Computed values

Calculations on PtCoO2 delafossite with PBEsol (remark: doubtful) yield an unscreened plasma frequency along c of 0.131 eV and a (ρλ)_c of 21000 10⁻¹⁶ Ω m².

With PBEsol, we obtain for Pt2Al3 (P-3m1) (+3% biaxial strain in the (0001) plane, other dimensions held) (remark: doubtful) an unscreened plasma frequency along c of 4.305 eV.

With r2SCAN, we obtain for intermetallic RuMo (No. 164) (remark: doubtful) an unscreened plasma frequency along c of 5.069 eV and a (ρλ)_c of 11.23 10⁻¹⁶ Ω m².

Calculations on intermetallic TaCoNiAl (No. 99) (cell parameters taken from TaRuNiAl) with PBEsol (remark: doubtful) yield an unscreened plasma frequency along c of 4.532 eV.

Calculations on VSe (P63/mmc) (on the lattice of NiSe) with PBEsol yield an unscreened plasma frequency along c of 5.484 eV, a bulk resistivity × MFP, directional mean of 8.281 10⁻¹⁶ Ω m², a ρλ perpendicular to the c-axis of 9.724 10⁻¹⁶ Ω m² and a (ρλ)_c of 6.386 10⁻¹⁶ Ω m².

With PBEsol, we obtain for the titanium niobium boride TiNbB (No. 156) (remark: doubtful) an unscreened plasma frequency along c of 2.396 eV.

Calculations on WC-type niobium(III) nitride with PBEsol (remark: doubtful) yield an unscreened plasma frequency along c of 1.395 eV. In experiments on NbN (Fm-3m), the plasma energy is 7.17 eV (film, 295 K, Drude-Lorentz fit to published optical spectra).